Simulation summary

Compound, Space group, System, Functional, Remark, Result, measured
nickel, -, -, PW91, -, volume 11 Å³/atom, volume = 10.94 Å³/atom (diffraction)
ordered VSnS₃.₅Se₀.₅, Cm, ferromagnetic order, vdW-DF-cx, -, energy of formation -0.8 eV/atom, -
L12 Ni₃Fe, -, -, EAM (force field), -, volume 11 Å³/atom, volume = 11.14 Å³/atom (diffraction)
WC₂, P6₂22, -, PET-OMat-S (machine-learned potential), -, volume 9 Å³/atom, -
Ca3PCl3, Pm-3m, -, PET-OMat-S (machine-learned potential), -, lowest optical phonon at the zone centre (negative if imaginary) 64.99 cm⁻¹, -
Cd₂MgF₆, P3̄m1, -, WC, -, energy of formation -2.5 eV/atom, -
HgSnSe₂, R3̄m, -, DFT-LDA, -, lowest optical phonon at the zone centre (negative if imaginary) 74.33 cm⁻¹, -
zinc-blende Si₀.₅Sn₀.₅, -, -1% uniaxial strain parallel to [111], rSCAN, -, "hole mass (harmonic mean over directions) 0.110 m_e; energy relative to the unstrained cell 1.051 meV/atom; uniaxial stress, positive in tension -1.232 GPa", -
P2O2Se, I4/mmm, on the lattice of P2O2S, DFT (PBEsol), -, mean distance to the nearest neighbour 2.141 Å; mean distance from the Se site to its 22 nearest neighbours 3.051 Å, -
PbSnSTe, Pmmn, +1.2% uniaxial strain parallel to [001], DFT (PBE), -, lattice constant a 4.334 Å; lattice constant b 6.245 Å; lattice constant c 8.878 Å; density 6.712 g/cm³; mean distance to the nearest neighbour 2.995 Å; shortest distance from S to its first shell of neighbours 2.881 Å, -
Ba₂TiSiO₆, Fm3̄m, -, r2SCAN meta-GGA, -, density 6.322 g/cm³; mean distance to the nearest neighbour 2.055 Å; lattice constant a 7.771 Å; mean distance from the Ba site to its 12 nearest neighbours 2.749 Å, -
ordered Sn₀.₅Ge₀.₅HfO₄, Cmm2, at 6 GPa, PBE0, -, theoretical band gap 5.0 eV, -
Sr₂Cd₄TlIn, R3̄m, -, LAK, doubtful: it includes the strain energy of another functional's geometry, energy of formation -0.2 eV/atom, -
Pb₃Ge₁₃, P3m1, -, DFT (PBE), -, density of states within about 0.4 eV of the Fermi level 0.182 states/eV per atom, -
Ga₂Al₂As₃Bi, Pm, -0.5% uniaxial strain parallel to [100], PBE+D3(BJ), -, volume 25 Å³/atom, -
aluminium thiophosphate, P4̄2c, (001)-plane biaxial strain: +0.8%, PBE+D3(BJ), -, lattice constant a 5.730 Å; density 2.199 g/cm³; mean distance to the nearest neighbour 2.102 Å; shortest distance from P to its first shell of neighbours 2.069 Å; longest distance from P to its first shell of neighbours 2.069 Å, -